DFT results

| Formula | Space group | System | Theory | Remark | Result | experiment |
|---|---|---|---|---|---|---|
| MnSnO4 | Cmmm, #65 | - | RPBE | doubtful: it includes the strain energy of another functional's geometry | formation energy from the elements -1.35 eV atom⁻¹ | - |
| Ta4TiN5 | P-6m2, #187 | - | PET-OMat-S (machine-learned potential) | - | mean atomic volume 10.7 Å³/atom | - |
| TaWMo2Se8 | Cm, #8 | uniaxial [010] strain of +2.25% | GFN1-xTB (tight binding) | - | mean atomic volume 19.4 Å³/atom | - |
| NaCl-type CdTe | - | uniaxial [110] strain of -2.25% | r²SCAN | - | near-Fermi-level density of states (DOS, window half-width ≈ 0.2 eV) 0.331 states/eV per atom; mean magnitude of the group velocity on the Fermi surface 5.165 10⁵ m/s; energy difference ΔE with respect to the unstrained lattice 2.426 meV/atom; σ_uniaxial (tensile > 0) -1.241 GPa | - |
| α-Al2O3 | - | (0001)-plane biaxial strain: -1.2% | LAK | doubtful | harmonic average of the effective mass of holes over crystal directions 1.380 m_e | - |
| ordered Si0.1Ge0.9 | Cm, #8 | - | PBE | - | density 4.804 g/cm3; mean nearest-neighbour (NN) spacing 2.470 Å; cell length a 13.45 Å; b 4.058 Å; cell parameter along the c axis 9.929 Å; ∠(a, c) of the conventional cell 119.5 deg | - |
| ordered Sn0.2Si0.8C | P3m1, #156 | uniaxial [11-20] strain of +4.5% | PBEsol | - | static k value 11.5 | - |
| A15 Ta3Au | Pm-3n | - | EAM (force field) | - | softest optical mode frequency at q = 0 (negative if unstable) 64.41 cm^-1 | - |
| Ni9Zn7Sb8 | Fm-3m, #225 | - | PBE | - | net magnetic moment μ 0.00 μB per atom | - |
| LuTaO4 | Cmmm, #65 | - | PBEsol | - | density 9.111 g/cm3; mean nearest-neighbour (NN) spacing 2.015 Å; cell length a 6.846 Å; b 7.022 Å; cell parameter along the c axis 3.184 Å; average Lu-site bond length (6 nearest neighbors) 2.193 Å | LuTaO4 (phase not stated): density 9.75 g/cm³ |
| ordered Ta0.5Nb0.5C | P4/mmm, #123 | - | r²SCAN | - | near-Fermi-level density of states (DOS, window half-width ≈ 0.2 eV) 0.320 states/eV per atom; mean magnitude of the group velocity on the Fermi surface 9.097 10⁵ m/s | - |
| cubic BAs | - | +2.25% shear deformation between [001] and [110] | GFN1-xTB (tight binding) | without LO-TO splitting | maximum zone-center phonon frequency (no LO-TO splitting) 714 cm^-1 | unstrained BAs (zinc blende, F-43m): highest zone-centre phonon 697.7 cm⁻¹ (single crystal, Raman spectroscopy) |